{"compound": "trigonal Rb₂CuSbCl₆", "space_group": "P-3m1", "method": "PBE+D4", "volume [Å³/atom]": 28.1}
{"compound": "monoclinic HfTa₂NbC₄", "space_group": "Cm", "system": "-0.75% biaxial strain in the (001) plane", "method": "LDA", "density of states within about 0.2 eV of the Fermi level [states/eV per atom]": 0.308, "energy relative to the unstrained cell [meV/atom]": 2.847, "mean in-plane stress, positive in tension [GPa]": -5.657}
{"compound": "orthorhombic ZrTa₃Si₄", "space_group": "Pmm2", "system": "at 4 GPa", "method": "LDA", "density of states within about 0.2 eV of the Fermi level [states/eV per atom]": 0.460}
{"compound": "trigonal magnesium orthotitanate (Mg₂TiO₄)", "space_group": "P-3m1", "method": "PBEsol", "lowest optical phonon at the zone centre (negative if imaginary) [cm⁻¹]": 89.60}
{"compound": "orthorhombic MgHf₂O₅", "space_group": "Cmcm", "system": "at 7.5 GPa", "method": "PBEsol", "remark": "doubtful", "hole mass (harmonic mean over directions) [m_e]": 0.996}
{"compound": "orthorhombic TaW₅", "space_group": "Cmmm", "method": "PBE+rVV10L", "density of states within about 0.2 eV of the Fermi level [states/eV per atom]": 0.383}
{"compound": "cadmium telluride (CdTe)", "system": "-1.5% uniaxial strain along [111]", "method": "Stillinger-Weber (force field)", "volume [Å³/atom]": 34.2, "experiment": "unstrained CdTe (F-43m): volume 34.01 Å³/atom (diffraction)"}
{"compound": "orthorhombic TaVO₄", "space_group": "Pmn2₁", "system": "on the lattice of TaNbO4", "method": "PBEsol", "density of states within about 0.4 eV of the Fermi level [states/eV per atom]": 0.358, "spin polarisation near the Fermi level [%]": 65.37}
{"compound": "moissanite-6H (silicon carbide)", "system": "started as P63mc", "method": "PBEsol", "static dielectric constant": 10.6, "experiment": "static permittivity 9.6 (6H, 298 K)"}
{"compound": "TiReFeNi", "space_group": "P4mm", "method": "PBE", "density of states within about 0.2 eV of the Fermi level [states/eV per atom]": 1.141, "mean Fermi velocity [10⁵ m/s]": 1.984, "spin polarisation near the Fermi level [%]": -2.02, "largest spin moment on one atom [μB]": 1.892}
{"compound": "YScAl2O6", "space_group": "P21/c", "method": "SevenNet-l3i5 (machine-learned potential)", "lowest optical phonon at the zone centre (negative if imaginary) [cm⁻¹]": -89.62}
{"compound": "trigonal SrZn₂P₂", "space_group": "P-3m1", "method": "r²SCAN", "density [g/cm³]": 4.539, "mean distance to the nearest neighbour [Å]": 2.572, "lattice constant a [Å]": 4.081, "lattice constant c [Å]": 7.110, "mean distance from the P site to its 4 nearest neighbours [Å]": 2.466, "experiment": "a = 4.1 Å (powder, Guinier X-ray diffraction)"}
{"compound": "orthorhombic WMo₃Ir₂Pt₂", "space_group": "Pmm2", "method": "PBEsol", "lattice constant a [Å]": 4.433, "lattice constant b [Å]": 5.471, "lattice constant c [Å]": 4.860, "density [g/cm³]": 17.56, "mean distance to the nearest neighbour [Å]": 2.721, "shortest distance from Mo to its first shell of neighbours [Å]": 2.721}
{"compound": "BaZrPI", "space_group": "R3m", "system": "-0.8% biaxial strain in the (10-10) plane", "method": "PBEsol", "calculated band gap [eV]": 0.00}
{"compound": "tetragonal Ti₂NbCN₂", "space_group": "I4mm", "method": "PET-OMat-S (machine-learned potential)", "bulk modulus [GPa]": 261}
{"compound": "rhombohedral MgNi₄O₈", "space_group": "R-3m", "method": "MACE-MPA-0 (machine-learned potential)", "volume [Å³/atom]": 10.4}